CsHO (space group Cmc21), +3% biaxial strain in the (001) plane by evGW0@r²SCAN -> theoretical minimum direct band gap 6.364 eV
scheelite-type PbWO₄, initial symmetry C2/c by DFT-HSE06 -> theoretical minimum direct band gap 4.553 eV; vs expt.: band gap = 4.7 eV (thermoluminescence and photocurrent)
HZnOF (space group Pnma), +3% shear strain between [100] and [010] by DFT (LDA) -> theoretical minimum direct band gap 2.506 eV
trigonal GaAl₂P₃ (gallium aluminum phosphide) (space group P31m) by DD-r²SCANH -> theoretical minimum direct band gap 2.984 eV